Calculated properties

## scandium indium gallium nitride (Sc2In3Ga3N8) (Cm, #8), neutral vacancy on the nitrogen sublattice (site 1 of 8), 32-atom supercell
DFT (r2SCAN) results
calculated widest gap near the Fermi level: 1.656 eV
calculated gap between filled and empty levels: 0.000 eV

## Pd-Ag compound Pd4Ag (Immm, #71)
MACE-MPA-0 (machine-learned potential) results
formation energy: 0.0 eV/atom

## Zr3Ir2NiZnAl2 (Amm2, #38)
DFT (PBEsol) results
density of states within about 0.2 eV of the Fermi level: 0.599 states/eV per atom
shear modulus (Hill average): 65.35 GPa
Young's modulus (Hill average): 173.3 GPa
Poisson's ratio (Hill average): 0.326
longitudinal speed of sound in a polycrystal: 5.185 km/s
transverse speed of sound in a polycrystal: 2.633 km/s

## Mg-Y-Cu compound MgY3Cu8 (Cm, #8), neutral vacancy on the copper sublattice (site 1 of 4), 36-atom supercell
hybrid DFT (HSE06) results
density of states within about 0.4 eV of the Fermi level: 0.485 states/eV per atom

## silver copper indium sulfide (Ag2CuInS4) (I-4, #82), (1 0 0) facet, t_film = 5.6 Å
DFT (r2SCAN) results
surface energy: 0.4 J/m2

## nickel vanadium selenide (NiV2Se4) (C2/m, #12), (0 1 0) facet, t_film = 8.3 Å
DFT (LDA) results
remark: doubtful: it includes the strain energy of another functional's geometry
surface energy: 0.9 J/m2

## rhombohedral LaGaO3, substitutional iridium on the gallium site, substituted fraction x = 1/8
DD-PBE0 results
calculated widest gap near the Fermi level: 4.419 eV
calculated gap between filled and empty levels: 4.419 eV
experiment: undoped LaGaO3 (Pnma): band gap 4.4 eV

## Sc4Ge2O (I4/mmm, #139), substitutional bismuth on the germanium site, substituted fraction x = 1/10
DFT (PBEsol) results
substitution energy: 0.5 eV

## indium gallium antimonide (InGaSb2) (Pm, #6), substitutional germanium on the antimony site (site 5 of 6), substituted fraction x = 1/12
SCAN+rVV10 results
remark: doubtful: it includes the strain energy of another functional's geometry
substitution energy: 0.5 eV

## Bi2Sb2STe5 (Cm), sheet, 2 layers
r2SCAN+D3(BJ) results
hole mass (harmonic mean over directions): 0.730 m_e

## V-Fe-Pd compound VFe2Pd6 (Fmmm, #69), (0 1 0) facet, t_film = 11.2 Å
MS0 results
remark: doubtful
magnetic moment: 0.7 μB/atom

## BaPdIn (C2/m), (110) surface, 8.8 Å film
DFT (PBEsol) results
density of states within about 0.2 eV of the Fermi level: 0.726 states/eV per atom